Tl2CuI3 [#58] was studied in r2SCAN+rVV10, where its thallium 6s occupation number per atom equals 1.9, its centre of gravity of the occupied Tl 6s states with respect to the top of the valence band equals -4.67 eV, its thallium 6p occupation number per atom equals 1.0, its copper 3d occupation number per atom equals 9.8, its centre of gravity of the occupied Cu 3d states with respect to the top of the valence band equals -1.26 eV and its iodine 5p occupation number per atom equals 5.3.
NaSi2N3 [#36] was studied in r2SCAN, where its average volume per atom equals 10.5 Å³ per atom. In experiments on it, the volume is 10.59 Å³/atom (293 K, diffraction).
Ra3OsO7 [P4/mbm] was studied in r2SCAN, where its electron density-of-states effective mass equals 1.7 m_e, its NC (300 K) equals 5.5e+19 per cm³, its energy distance from the lowest conduction band to the next equals 0.07 eV, its effective mass (holes) equals 1.4 m_e, its valence-band density-of-states effective mass equals 5.2 m_e and its valence-band effective DOS at room temperature equals 3e+20 per cm³.
Y6Bi2SbTe3 [#12] was studied in r2SCAN+rVV10, where its average volume per atom equals 29.8 Å³ per atom.
K2Cu2HgCl6 [#12] was studied in r2SCAN+rVV10, where its electron effective mass equals 0.52 m_e.
Within r2SCAN, Mg2Ni2AgZn5 [#127] is found to have a magnesium electric field gradient (Vzz) of -2.31 ×10²¹ V/m², an asymmetry parameter η of the Mg EFG tensor of 0.32, a magnitude of CQ(Mg) of 11.1 MHz, a highest Mg NQR frequency of 3.27 MHz, a nickel electric field gradient (Vzz) of -1.08 ×10²¹ V/m² and an asymmetry parameter η of the Ni EFG tensor of 0.56.
Sb-121 Mossbauer data on Ho9CSb5O4 [#85] was studied in r2SCAN, where its site-averaged isomer shift δIS (rel. to InSb) equals 1.55 mm/s.
Cs3Dy3ZrS8 [#166] was studied in r2SCAN+rVV10, where its NN Zr–S separation equals 2.61 angstrom, its NN Dy–S separation equals 2.72 angstrom and its NN Cs–S separation equals 3.45 angstrom.
Sr2Ga3Ge [Pmm2] was studied in r2SCAN, where its gallium 4s occupation number per atom equals 1.1, its normalized first moment of the occupied Ga 4s projected density of states about EF equals -6.94 eV, its gallium 4p occupation number per atom equals 2.6, its normalized first moment of the occupied Ga 4p projected density of states about EF equals -2.60 eV, its germanium 4s occupation number per atom equals 1.3 and its normalized first moment of the occupied Ge 4s projected density of states about EF equals -8.99 eV.
Y2Ru2Sn [#15] was studied in r2SCAN, where its resistivity × MFP, worst axis equals 65.3 ×10⁻¹⁶ Ω m².
Al3C [#166] was studied in r2SCAN, where its incompressibility equals 123 GPa.
Na2Mn2CrO6 [C2] was studied in r2SCAN+U, where its heat of formation equals -2.09 eV atom⁻¹.